{"formula": "dicesium manganese tetrachloride", "sg": "No. 12", "case": "Au substitutional on Mn (Au_Mn), 1 in 4", "xc": "PBEsol", "theoretical widest gap near the Fermi level [eV]": 1.178, "theoretical gap between filled and empty levels [eV]": 0.000}
{"formula": "AgAlS2", "sg": "P3m1", "xc": "r2SCAN0", "theoretical widest gap near the Fermi level [eV]": 3.943, "theoretical gap between filled and empty levels [eV]": 3.943, "experiment": "AgAlS2 (I-42d): band gap 3.13 eV (single crystal, room-temperature gap)"}
{"formula": "Tl2MgSiTe4", "sg": "No. 121", "case": "neutral Si vacancy (V_Si), 32-atom cell", "xc": "HSE06", "theoretical widest gap near the Fermi level [eV]": 0.898, "theoretical gap between filled and empty levels [eV]": 0.898}
{"formula": "monoclinic digallium trisulfide", "case": "Se substitutional on Ga (Se_Ga) (site 2 of 2), 25% Se", "xc": "HSE06", "theoretical widest gap near the Fermi level [eV]": 2.221, "theoretical gap between filled and empty levels [eV]": 0.000, "experiment": "undoped Ga2S3 (Cc): band gap 3.2 eV"}
{"formula": "ZnCs3H5", "sg": "No. 140", "case": "Ga substitutional on Zn (Ga_Zn), 1 in 4", "xc": "HSE06", "theoretical widest gap near the Fermi level [eV]": 3.390, "theoretical gap between filled and empty levels [eV]": 0.000}
{"formula": "InZn2AgS4", "sg": "No. 121", "case": "Sb substitutional on Zn (Sb_Zn), 1 in 10", "xc": "HSE06", "theoretical widest gap near the Fermi level [eV]": 1.176, "theoretical gap between filled and empty levels [eV]": 0.805, "net spin moment of the cell [μB]": 1, "largest spin moment on one atom [μB]": 0.330, "experiment": "undoped Ag0.5In0.5ZnS2 (alloy): optical gap 1.95 eV (solid solution of ZnS and AgInS2)"}
{"formula": "GaInTe2", "case": "neutral antisite In on the Ga sublattice (In_Ga) in a sheet, 36-atom cell", "xc": "HSE06", "theoretical widest gap near the Fermi level [eV]": 2.098, "theoretical gap between filled and empty levels [eV]": 2.098}
{"formula": "Sr2CoGe2O7", "sg": "P-421m", "case": "Cu substituting for Co, 1 in 4", "xc": "r2SCAN", "theoretical widest gap near the Fermi level [eV]": 1.468, "theoretical gap between filled and empty levels [eV]": 0.000}